Calculated properties

Calculations on KLuZnTe3 (Cmcm) with r²SCAN+rVV10 yield a cell volume per atom of 31.6 Å³/atom.
Calculations on cubic MoC (spin polarisation off) with r²SCAN yield a cell volume per atom of 10.4 Å³/atom.
Calculations on zircon-type DyAsO4 with r²SCAN yield a Wulff shape elongation of 1.72, a flatness of the Wulff construction of 1, a fractional area of the dominant set of symmetry-equivalent faces on the Wulff polyhedron of 63 %, a surface energy weighted by Wulff facet area fractions of 0.87 J m-2, an energy of formation for a particle 5 nanometres in size of -2.524 eV per atom and a particle sphericity from the Wulff construction of 0.843.
With r²SCAN+rVV10, we obtain for a (11-1)-oriented Au2Ga2Te3Se surface (C2) a γ_surf of 0.31 J m-2.
Calculations on a (010)-oriented HoZr3Ir2 surface (Pmc21) with RPBE yield a DFT (RPBE) adsorption energy for O* of -3.17 eV.
With HSE, we obtain for Cs4BaI6 (R-3c) a calculated bandgap of 4.92 eV.
Calculations on v_Ag^× in AgInTe2 (I-42d) with r²SCAN+rVV10 yield a vacancy-induced Δμ_tot of 0.00 μ_B.
Calculations on v_Se^× in Ba2YInSe5 (Cmc21) (selenium-rich environment) with r²SCANh yield a ΔEf of 2.11 eV.
Calculations on the (10-11) surface of ZnTi4N3 (P63/mmc) with DFT-LDA yield a γ_surf of 2.23 J m-2.
With r²SCAN, we obtain for a (0001)-oriented Zr5Ga3C surface (P63/mcm) a γ_surf of 1.94 J m-2.
Calculations on NiPd15B8 (Cm) with r²SCAN yield a density ρ of 9.63 g/cm3, a formation energy ΔEcp relative to the most competing phases of 22 meV atom⁻¹, a cohesive energy of 5.08 eV per atom and a density of states at the Fermi level of 0.27 per eV per atom.
With r²SCAN+rVV10, we obtain for CaSn7(SCN)8F8 (Cm) a modulus of rigidity of 9 GPa and a tensile modulus of 24 GPa.
Calculations on Co5Ir4 (I4/mmm) with r²SCAN yield a Wulff shape elongation of 1, a flatness of the Wulff construction of 1.02, a fractional area of the dominant set of symmetry-equivalent faces on the Wulff polyhedron of 69 %, a surface energy weighted by Wulff facet area fractions of 2.226 J m-2, an energy of formation for a particle 5 nanometres in size of 0.300 eV per atom and a particle sphericity from the Wulff construction of 0.92.
With r²SCAN, we obtain for Mn2Co3Ge (P-3m1) a spin polarization of the current (negative for minority spin) of 98 %, a lowest plasma frequency ωp along any direction of 2.83 eV, a plasma frequency maximized over polarization directions of 3.07 eV, a resistivity–MFP product of 19.2 10⁻¹⁶ Ω m², a resistivity–mean free path product along the most favorable axis of 17.8 10⁻¹⁶ Ω m² and a worst-axis ρλ product of 19.9 10⁻¹⁶ Ω m².
Calculations on Sr2PoTe (P4/nmm) with DD-r²SCANH with spin-orbit coupling yield a calculated bandgap of 2.13 eV.
With r²SCAN, we obtain for La2PdGe (P21/m) a mean energy for a set of vacant lattice sites of 1.62 eV.
With HSE, we obtain for Mg15ZnNb32O96 (C2) a calculated bandgap of 5.20 eV.
Calculations on Rb4SnO3 (Pbca) with r²SCAN+rVV10 yield a cell volume per atom of 23.8 Å³/atom.
With HSE06 with spin-orbit coupling, we obtain for RbBiS2 (R-3m) a calculated bandgap of 1.50 eV. In experiments on it, the band gap is 1.36 eV (300 K, thermal gap).
With r²SCAN, we obtain for YFe2Ge2 (I4/mmm) a cell volume per atom of 16.7 Å³/atom.
With r²SCAN, we obtain for AuCd2 (Fm-3m) a modulus of rigidity of 6 GPa and a tensile modulus of 17 GPa.
With r²SCAN+rVV10, we obtain for Ge4As2Te7 (R-3m) a calculated bandgap of 0.15 eV.
Calculations on a (010)-oriented BeGeN2 surface (Pna21) (against: GaN) with HSE06, as a correction to r²SCAN+rVV10 yield a HSE06-calculated ionization energy (IE) of 6.88 eV and an EA (HSE06) of 1.82 eV.
Calculations on NdMgNi4H4 (Pmn21) with r²SCAN yield a density ρ of 6.74 g/cm3, a formation energy ΔEcp relative to the most competing phases of 78 meV atom⁻¹ and a density of states at the Fermi level of 0.20 per eV per atom.